r²SCAN predicts that Dy2SiO5 [C2/c] has a bulk modulus of 117 GPa. r2SCAN+rVV10 predicts that In2AlN3 [Cmc2_1] has a bulk modulus of 166 GPa. r²SCAN gives Co3GeAs2 [Pnma] a bulk modulus of 174 GPa. r²SCAN gives Ti4IrB3C2 [P-3m1] a bulk modulus of 255 GPa. r2SCAN+U gives CuCoO2 [C2/m] a bulk modulus of 163 GPa. r2SCAN+rVV10 gives CdZnSeS [Pna21] a bulk modulus of 65 GPa. r²SCAN gives La2Ag2Sn3 [Cmcm] a bulk modulus of 69 GPa. r²SCAN gives Re2P [Pnma] a bulk modulus of 316 GPa. Measurements on Re2P (Pnma) find a bulk modulus of 304 GPa (powder). r²SCAN predicts that SrCoAl4 [P6/mmm] has a bulk modulus of 60 GPa. r²SCAN predicts that Hf12TlInGe4C6 [P-6] has a bulk modulus of 153 GPa. r²SCAN gives Zr2Si2AsSe [P4/nmm] a bulk modulus of 113 GPa. r²SCAN gives CuAl2TaN4 [P-3m1] a bulk modulus of 211 GPa. r2SCAN+rVV10 gives Li3NbS4 [I-43m] a bulk modulus of 48 GPa. r²SCAN predicts that Hf2Ti3N4 [P-3m1] has a bulk modulus of 242 GPa. r²SCAN gives Ni3In [P6_3/mmc] a bulk modulus of 167 GPa. r²SCAN gives Sr2Pa2O7 [P2_1] a bulk modulus of 80 GPa. r²SCAN gives TmLu3Al8 [P3m1] a bulk modulus of 90 GPa. r2SCAN+rVV10 predicts that K5In4I9 [I4/mmm] has a bulk modulus of 16 GPa. r2SCAN+U predicts that Ba4FeMo3O16 [P-4] has a bulk modulus of 65 GPa. r²SCAN gives Zn3BN3 [P63/m] a bulk modulus of 129 GPa. r²SCAN gives Lu2Y2Ge3 [I213] a bulk modulus of 75 GPa. r²SCAN predicts that KNi12Be8CdAs4 [Pmmm] has a bulk modulus of 92 GPa. r²SCAN gives PbCe2ThGe4O16 [C2] a bulk modulus of 166 GPa. r²SCAN predicts that Li3B3Te2O12 [Ia-3d] has a bulk modulus of 177 GPa.